[GGA-PBE] gallium(III) nitride, at a (0001) biaxial strain of +0.75%: cell parameter a = 3.243 Å, lattice parameter c = 5.225 Å; vs expt.: unstrained GaN (wurtzite, P63mc): a = 3.189, c = 5.186 Å (quoted experimental value)
[LDA] ZrPtSi (110) (F4̄3m, #216), d_slab = 4.3 Å (remark: doubtful): E_vac − EF = 3.82 eV